c-Si | vdW-DF-cx | compressional wave velocity v_p: 8.71 km s⁻¹ | v_T: 5.18 km s⁻¹ | Debye temperature T_D: 624 K; vs experiment: longitudinal speed of sound 8.43 km/s (approximate), transverse speed of sound 5.344 km/s (cubic, 0 K), Debye temperature 625 K (diamond type)
KYbW2O8 in C2/c, monoclinic | optB86b-vdW | lattice parameter along the a axis: 10.639 angstrom | b lattice parameter: 10.328 angstrom | lattice parameter c: 7.507 angstrom | interaxial angle β: 130.70 deg
orthorhombic ErFeO3 | PBE+D3 | high-frequency dielectric constant: 12.7
kesterite Cu2ZnSnS4, on the r2SCAN structure | LC-ωPBE | calculated minimum direct band gap: 6.05 eV
MnI2 in P-3m1 | PBE0 | E_form: -0.96 eV per atom; vs experiment: formation enthalpy -248 kJ/mol (298 K)
FeSi-type OsSi, on the r2SCAN structure | r2SCAN0 | calculated energy gap: 1.91 eV; vs experiment: band gap 0.34 eV (cubic FeSi type, 300 K)
tetragonal spinel Mn3O4 | HSE06+D3 (remark: D3 may have made this false) | calculated minimum direct band gap: 2.91 eV
monoclinic Ga2S3 in Cc, monoclinic | PBEsol (remark: without LO-TO splitting) | highest Γ-point phonon frequency: 393 cm^-1; vs experiment: highest zone-centre phonon 411 cm⁻¹ (powder, infrared spectroscopy)
MgTe2O5 in Pbcn | revPBE+D3 (remark: of the electrons alone, at long wavelengths) | n: 2.15 | birefringence δ: 0.176
cubic perovskite TlMnCl3 | r2SCAN+D4 | volume per atom: 24.7 Å³ per atom
RbTiO(AsO4) in Pna2_1, orthorhombic | r2SCAN | volume per atom: 14.9 Å³ per atom; vs experiment: volume 14.89 Å³/atom (295 K, diffraction)
bunsenite (NiO) | LAK (remark: in its own antiferromagnetic order) | net magnetization: 0.00 Bohr magnetons per atom